monoclinic Pb₃ZrNb₂O₉ (lead zirconium niobium oxide) (Cm) / DFT (PBEsol) / formation energy per atom -2.25 eV/atom
monoclinic C₄H₉N₇ (P2₁/m), under 6 GPa / HSEsol (remark: doubtful) / hole conductivity effective mass (directional harmonic mean) 4.507 m0
zinc-blende SnGe / DFT (PBEsol) / density of states within about 0.2 eV of the Fermi energy 0.046 states/eV per atom / total energy with respect to the Amm2 structure -81.72 meV/atom
Ca2MnI6 (P-31m), at 0.5 GPa / CAM-B3LYP / maximum local spin moment 4.535 Bohr magnetons
HfTiS3Se (Pm) / rev-vdW-DF2 / atomic volume 21.1 Å³ per atom
Hf6PtAl2 (P-62m), +0.8% uniaxial strain along [1-100] / MVS / density of states within about 0.2 eV of the Fermi energy 0.601 states/eV per atom
trigonal TiMo₃Si₂C₆ (P3m1) / MACE-MPA-0 (machine-learned potential) / lowest q = 0 optical phonon frequency ν_opt (minus sign if imaginary) -125.3 cm^-1
orthorhombic Hf₂N₂Se (Immm) / hybrid DFT (HSE06) / ρ_calc 8.923 g cm⁻³ / average nearest-neighbour interatomic distance 2.243 Å / lattice constant a 3.559 Å / b 4.095 Å / unit-cell edge length c 11.85 Å / smallest separation between any hafnium atom and another atom 2.114 Å
trigonal Ni₂Co₃Ge (nickel cobalt germanide) (P-3m1) / SCAN / magnetic moment per atom 1.04 μB/atom
tetragonal Cs₂Ba₂PAs (P4mm) / DFT (r2SCAN) / calculated band gap E_g 1.31 eV
tetragonal intermetallic Ta₄Au (I4/m) / HISS / density of states within about 0.2 eV of the Fermi energy 0.651 states/eV per atom
monoclinic BaZrTiO₅ (barium zirconium titanium oxide) (C2/c) / DFT (r2SCAN) / atomic volume 15.6 Å³ per atom
L21 NbCo₂Sn / DFT (r2SCAN) / atomic volume 14.6 Å³ per atom [experiment: volume = 14.56 Å³/atom (diffraction)]
rhombohedral Hf₃ZrO₈ (hafnium zirconium oxide) (R-3m) / MACE-MPA-0+D3(BJ) (machine-learned potential) / atomic volume 10.9 Å³ per atom
rhombohedral Mg₃Cd₄Se₇ (magnesium cadmium selenide) (R3m) / PET-MAD-S 1.6 (machine-learned potential) / atomic volume 27.8 Å³ per atom
monoclinic intermetallic TiPdZn₆ (C2/m) / DFT (LDA) / density of states within about 0.2 eV of the Fermi energy 0.569 states/eV per atom
tetragonal intermetallic CoRhAu (P4/nmm) / DFT (LDA) (remark: doubtful: it includes the strain energy of another functional's geometry) / formation energy per atom 0.15 eV/atom
orthorhombic C₆H₃I₃ (P2₁2₁2₁) / HSE06+D3 / lattice constant a 4.519 Å / b 14.43 Å / unit-cell edge length c 14.67 Å / ρ_calc 3.165 g cm⁻³ / average nearest-neighbour interatomic distance 1.409 Å / minimum distance from C to its nearest neighbors 1.081 Å [experiment: a = 4.329, b = 14.224, c = 14.515 Å (161 K, diffraction, on the paper's own axes)]
monoclinic In₄Sb₂Se₉ (Cm) / PET-OMAD-S+D3(BJ) (machine-learned potential) / bulk elastic modulus 48 GPa
orthorhombic ZnWO₄ (zinc tungsten oxide) (Pnc2) / PET-OMAD-S (machine-learned potential) / atomic volume 11.0 Å³ per atom [experiment: ZnWO4 (P2/c): volume = 11.03 Å³/atom (diffraction)]
monoclinic Pb₂BiTaO₆ (lead bismuth tantalum oxide) (C2/m) / DFT (PBEsol) / formation energy per atom -1.81 eV/atom
FeCo3Ge (Cmcm) / DFT (PBEsol) / magnetic moment per atom 1.28 μB/atom
CdHg3Te4 (I-42m), +2% biaxial strain in the (100) plane / Stillinger-Weber (force field) / atomic volume 34.3 Å³ per atom
A15 V₃Si (Pm-3n) / PET-OMat-S (machine-learned potential) / polycrystalline longitudinal sound velocity 6.802 km s⁻¹ / aggregate shear-wave velocity V_S 3.494 km s⁻¹ / Debye characteristic temperature from elastic data 495.6 K [experiment: longitudinal speed of sound = 7.116 km/s (ultrasonic), transverse speed of sound = 3.82 km/s (by ultrasound), Debye temperature = 300 K (A15, from elastic constants)]